Crystal & Space group & System & Method & Average volume per atom [Å^3/atom] & measured \\
\hline
Si2GeSn & P3m1, no. 156 & ε_biax = +1.5% in the (0001) plane & GFN1-xTB (tight binding) & 25.6 & - \\
HfSnGe4Si2O16 & Cm, no. 8 & ε_biax = -1% in the (100) plane & r2SCAN meta-GGA & 9.5 & - \\
vacancy-ordered double perovskite rubidium hexaiodoplatinate & - & - & r2SCAN meta-GGA & 40.9 & volume = 39.20 Å³/atom (diffraction) \\
ZrTi3Si4 & Pmmm & - & SevenNet-l3i5 (machine-learned potential) & 15.7 & - \\
Zn4Se3S & Pm-3m, no. 221 & - & GGA-PBEsol & 17.8 & - \\
BaZrAg2Sb4 & P4mm, no. 99 & - & PET-OMAD-S (machine-learned potential) & 25.3 & - \\
Mg4SeTe3 & P4mm & - & rev-vdW-DF2 & 28.9 & - \\
BaSr2O3 & P-3m1 & P-3m1 order with 17% unlike pairs & SevenNet-l3i5 (machine-learned potential) & 19.1 & - \\
rutile MoO2 & P42/mnm & - & TPSS & 11.1 & volume = 11.02 Å³/atom (diffraction) \\
ScH2F & P4/mmm, no. 123 & - & GGA-PBE & 15.4 & - \\
Ga6AlN7 & C2/m, no. 12 & - & SevenNet-0 (machine-learned potential) & 9.5 & - \\
Fe3CoPd4Ni4 & Pmm2, no. 25 & ε_biax = +0.8% in the (001) plane & EAM (force field) & 12.7 & - \\